Computed values

SnTiCa2O6 (P4/mmm) was studied in MACE-MPA-0 (machine-learned potential), where its shear modulus (VRH average) equals 92.15 GPa, its VRH-averaged elastic modulus E equals 233.9 GPa, its elastic constant C11 equals 291.1 GPa, its elastic constant C12 equals 125.5 GPa, its elastic constant C13 equals 95.54 GPa and its elastic constant C33 equals 306.7 GPa.
Experimentally, Si3N4 (P63/m) has a formation enthalpy of -828 kJ/mol, or -1.226 eV/atom (powder, 298.15 K, fluorine combustion calorimetry). beta-silicon nitride was studied in PET-MAD-S 1.6 (machine-learned potential), where its formation energy per atom equals -1.30 eV per atom.